Calculated properties

According to PET-MAD-S 1.6 (machine-learned potential), Ba<sub>2</sub>ZrTiO<sub>6</sub> [Amm2] (+0.5% uniaxial deformation along [100]) has a strain energy of 0.239 meV/atom and a uniaxial tensile stress (negative in compression) of 1.130 GPa.

In experiments on unstrained In2O3 (Ia-3), the band gap is 2.8 eV (indirect). According to PBE0@PBE, In2O3 [P3121] (+1% biaxial strain in the (11-20) plane, other dimensions held) has a calculated band gap of 1.91 eV.

According to WC, Ag2AuCl3 [P-3m1] has a calculated band gap of 0.00 eV.

At the PET-MAD-S 1.6+D3(BJ) (machine-learned potential) level, wurtzite AlN [P63mc] (+0.8% biaxial strain in the (10-10) plane) shows a strain energy of 1.689 meV/atom and an average in-plane stress (tensile positive) of 3.230 GPa.

At the DFT-LDA level, Ti<sub>2</sub>CN [R-3m] ((0001) in-plane biaxial strain of -3%) shows an electronic density of states near the Fermi level (within about 0.2 eV) of 0.313 states/eV per atom.

At the PET-OMat-S (machine-learned potential) level, hexagonal close-packed columbium shows a lowest ω<sub>opt</sub>(Γ) (< 0 if imaginary) of -75.05 cm-1.

At the GGA-PBE level, KVO<sub>2</sub>S [P4mm] shows a formation energy per atom of -1.70 eV atom⁻¹.

According to GGA-PBEsol, Ga4PAs3 [Pm] (at 0.5 GPa) has a cell length a of 6.494 Å, a cell parameter along the b axis of 3.941 Å, a unit-cell edge length c of 6.823 Å, a density of 5.084 g cm⁻³, a ⟨d<sub>NN</sub>⟩ of 2.398 Å and a shortest As–neighbor distance in the first coordination shell of 2.424 Å.

According to SevenNet-l3i5 (machine-learned potential), In<sub>4</sub>Al<sub>3</sub>GaO<sub>12</sub> [R3] has a cell volume per atom of 10.8 Å³/atom.

According to DFT-LDA, Lu<sub>2</sub>MnAlO<sub>6</sub> [P4/mmm] (constrained to the La<sub>2</sub>MnAlO<sub>6</sub> lattice) (remark: doubtful) has a DOS at the Fermi level of 0.331 states/eV per atom and a maximum atom-resolved spin moment of 2.343 μB.

According to GGA-PBE, Mo<sub>3</sub>CrN<sub>4</sub> [P-3m1] (remark: doubtful: it includes the strain energy of another functional's geometry) has a formation energy per atom of -0.44 eV atom⁻¹.

At the vdW-DF-C09 level, ordered Cd<sub>0.6</sub>Hg<sub>0.4</sub>Se [I-4m2] shows a calculated band gap of 0.00 eV.

In the lab, InN (P63mc) shows a volume of 15.39 Å³/atom (diffraction). According to GGA-PBEsol, wurtzite InN [P63mc] has a cell volume per atom of 15.5 Å³/atom.

According to GGA-PBEsol, Ga4PAsSb2 [P3m1] has a lowest ω<sub>opt</sub>(Γ) (< 0 if imaginary) of 33.95 cm-1.

Measurements on CrSBr (Pmmn) find an ordered moment of 3.09 μB (orthorhombic FeOCl-type, for Cr, 1.8 K, neutron powder diffraction). According to GGA-PBEsol, chromium thiobromide [Pmmn] has a maximum atom-resolved spin moment of 2.741 μB.

According to GGA-PBEsol, Sr<sub>2</sub>SbNbO<sub>6</sub> [Amm2] has a calculated band gap of 2.62 eV.

At the HSE06 hybrid DFT level, Sr<sub>3</sub>ZrRuO<sub>7</sub> [I4mm] shows a total magnetic moment per atom of 0.17 μB/atom.

At the DFT-LDA level, HfSn2GeO8 [Cmm2] (+3% uniaxial strain along [100], other dimensions held) shows a calculated direct band gap of 1.646 eV.

According to HSE06@PBE, LuH3O3 [P63] has a calculated direct band gap of 5.799 eV.

According to MACE-MPA-0 (machine-learned potential), AgAl<sub>5</sub> [C2/m] has a lowest ω<sub>opt</sub>(Γ) (< 0 if imaginary) of 68.80 cm-1.

Experimentally, unstrained NbPd3 (I4/mmm) has a volume of 15.01 Å³/atom (diffraction). According to r2SCAN meta-GGA, α-NbPd<sub>3</sub> ((100) in-plane biaxial strain of -1.2%) has a cell volume per atom of 15.2 Å³/atom.

At the GGA-PBEsol level, OsFe<sub>2</sub>Pt [P4/mmm] shows a cell volume per atom of 12.9 Å³/atom.

At the GGA-PBEsol level, YSc2InN4 [R-3m] (-1.2% uniaxial strain along [0001]) shows an electron band mass of 0.38 m0.

According to DFT-LDA, ZrWC<sub>2</sub> [P-6m2] ((0001) in-plane biaxial strain of +1.2%) has an electronic density of states near the Fermi level (within about 0.2 eV) of 0.644 states/eV per atom and a mean Fermi speed of 3.003 10⁵ m/s.

At the r2SCAN meta-GGA level, a freestanding sheet of ordered Hf<sub>0.6</sub>Zr<sub>0.4</sub>S<sub>2</sub> (uniaxial strain of +1.5% parallel to the shortest primitive vector, no Poisson relaxation) shows a directional harmonic mean hole mass ⟨1/m<sub>h</sub>*⟩⁻¹ of 0.280 m0, a strain energy of 2.144 meV/atom and an in-plane uniaxial stress (+ tensile, − compressive) of 1.244 N/m.

At the GGA-PBEsol level, TiVO<sub>4</sub> [Cmmm] ((100) in-plane biaxial strain of -2.4%) shows a distance from V to its farthest first-shell neighbor of 1.938 Å and a (100) out-of-plane strain of 0.889 %.

As measured, TiC (Fm-3m) has a bulk modulus of 247 GPa (initial value from lattice parameter compression, shock-based marker pressure scale, high-pressure X-ray diffraction). According to GGA-PBEsol, B3 titanium(IV) carbide has an incompressibility of 173 GPa.

According to PBE+D3(BJ), InGa3TeSe3 [P3m1] (+1% uniaxial strain along [11-20]) has a lowest ω<sub>opt</sub>(Γ) (< 0 if imaginary) of 17.71 cm-1.

According to PBE+D3(BJ), Cd<sub>2</sub>PI [R3m] has a formation energy per atom of -0.27 eV atom⁻¹.

At the r2SCAN meta-GGA level, ordered MoSe<sub>1.5</sub>Te<sub>0.5</sub> [P3m1] ((0001) in-plane biaxial strain of +1%) (remark: doubtful) shows an electron band mass of 0.74 m0.

At the PET-MAD-S 1.6 (machine-learned potential) level, TiNb<sub>2</sub>TaC<sub>4</sub> [P2/m] shows a formation energy per atom of -0.82 eV atom⁻¹.

At the GGA-PBEsol level, a sheet of Ga5SbSe9 shows a ⟨d<sub>NN</sub>⟩ of 2.477 Å, a vertical distance between the top and bottom atoms of 7.495 Å, a cell length a of 3.746 Å, a cell parameter along the b axis of 19.27 Å and a ⟨d⟩ from the Ga site to its 6 NNs of 2.712 Å.